Calculated properties

compound; symmetry; system; functional; atomic volume [Å^3/atom]; measured
CrWB8; Pmn21; at 8 GPa; PET-OMat-S (machine-learned potential); 8; -
monoclinic Ti6NbAl5; P2/m; at 12 GPa; PET-MAD-S 1.6 (machine-learned potential); 15; -
tetragonal YSi2; -; (110) in-plane biaxial strain of +0.5%; LDA; 18; unstrained YSi2 (P6/mmm): volume = 17.71 Å³/atom (diffraction)
tetragonal IrRu8; I4/mmm; -; PBEsol; 13; -
HfNiSi3; Cmmm; -; r2SCAN; 15; -
orthorhombic Nb8Sn3AuC4; Imm2; -; r2SCAN; 16; -
monoclinic Al8PAs3Sb4; C2; uniaxially strained by -0.75% along [010]; PBEsol; 25; -
wadsleyite (Mg2SiO4); -; (001) in-plane biaxial strain of +1.2%; PBEsol; 10; unstrained Mg2SiO4 (Imma): volume = 9.63 Å³/atom (diffraction)